omeiite (OsAs2) (Pnnm) | r2SCAN+rVV10 | net spin moment: 0.00 μB per atom
Pd8GeSe15O40 (P1) | HSE06+D3 | formation enthalpy: -0.66 eV atom⁻¹
AuCu3-type YPt3, (2 1 1)-oriented surface | r²SCAN | workfunction: 4.16 eV
In4SnSe8 (I-4) | r2SCAN+rVV10 | theoretical lowest direct bandgap: 1.14 eV
YRu2O6 (P-31m) | r²SCAN | D_calc: 5.78 g/cm3 | ΔE vs. competing phases: 41 meV/atom | cohesion energy: 5.64 eV atom⁻¹
Hg3Bi4Sb2 (C2/c) | r²SCAN | V/N: 33.0 Å³/atom
HfVGe (I4/mmm) | r²SCAN | D_calc: 10.06 g/cm3 | ΔE vs. competing phases: -71 meV/atom | cohesion energy: 5.66 eV atom⁻¹ | DOS(EF): 0.33 per eV per atom
ScPtSi (Pnma), neutral Pt vacancy, Pt-rich | r²SCAN | formation enthalpy: 3.50 eV
La4Ni3Ge (Pmm2) | r²SCAN | D_calc: 7.07 g/cm3 | ΔE vs. competing phases: 43 meV/atom | cohesion energy: 4.63 eV atom⁻¹ | DOS(EF): 0.77 per eV per atom
CuMg2GaSe4 (I-42m) | r2SCAN+rVV10 | V/N: 23.7 Å³/atom
RbMgAuS2 (Cmme) | HSE | theoretical electronic band gap: 3.08 eV
CdIn2GeAs4 (I-4), (1 0 2)-oriented surface | r²SCAN (remark: on the first side of (102), N next to Ge, H to As) | dissociation barrier of adsorbed NH3 (r2SCAN): 0.94 eV | r²SCAN transition state energy for dissociative chemisorption of NH3: -0.192 eV | final-state energy for NH3 dissociation onto adjacent sites (r2SCAN): -0.61 eV
GeTe3 (P1), (0 1 0)-oriented surface | r2SCAN+rVV10 | surface energy σ: 0.32 J/m2
fluorosulfonyl azide (N3SO2F) (Cc) | r2SCAN+rVV10 | net spin moment: 0.00 μB per atom
MgPt5 (Cmmm) | r²SCAN | V/N: 15.2 Å³/atom
RuPdAl2 (P4/mmm) | r²SCAN | incompressibility: 195 GPa
post-perovskite calcium iridate | r²SCAN (remark: the magnetic order is undecided) | maximum local moment m_max: 0.41 Bohr magnetons | magnetization: 0.00 T | magnitude of the spin polarization at the Fermi level: 0.00 % | energy change from FM to the most stable non-FM ordering: -2 meV per magnetic atom [expt.: saturation moment per atom = 0.008 μB (polycrystal, 5 K, SQUID magnetometry)]
Mn2ZnGa (P4/mmm), (111) surface | r²SCAN (remark: on (111), next to Mn and Zn) | final-state energy for N2 dissociation onto adjacent sites (r2SCAN): -0.23 eV
Sc3Zn3N (Fd-3m) | r²SCAN | V/N: 15.4 Å³/atom
YSc2Mg2 (Cmcm), (151) surface | GGA-PBEsol | surface energy σ: 1.10 J/m2
Hg7Cd16IrSe16S8 (P1) | r2SCAN+rVV10 | net spin moment: 0.00 μB per atom
CuZn2AlS4 (I-42m) | B3LYP | V/N: 20.1 Å³/atom
SrRhSn4 (Cmcm) | r2SCAN+rVV10 | V/N: 24.6 Å³/atom
TaSn (Immm), (0 3 1)-oriented surface | r²SCAN | workfunction: 4.23 eV
Hg6Si2O7 (C2/m), (010) surface | r2SCAN+rVV10 | IP: 5.83 eV
Sc2MoO6 (P321), ion: Cu, by: interstitial, directions: 1 | a search for hops corrected in HSE06 (with a learned potential, which alone relaxed some or all structures) (remark: here with no correction for the supercell's size) | HSE06-calculated migration energy Em of Cu_i along the easiest route: 0.418 eV
Lu2Ni4SiP3 (P4mm) | r²SCAN | theoretical electronic band gap: 0.00 eV
Rb2Pd3S4 (Fddd) | r²SCAN | incompressibility: 26 GPa
CaGe2B2O8 (P-1) | r2SCAN+rVV10 | D_calc: 4.68 g/cm3 | ΔE vs. competing phases: 87 meV/atom | cohesion energy: 5.88 eV atom⁻¹
CdGeN2 (Pna21) | r2SCAN+rVV10 | modulus of rigidity: 75 GPa | elastic modulus: 195 GPa
Ta2W3 (I4/mmm) | r²SCAN | formation enthalpy: -0.08 eV atom⁻¹
Rb2HgSnTe4 (I-42m) | r2SCAN+rVV10 | formation energy E_f of the most favorable swap defect between two different elements: 0.54 eV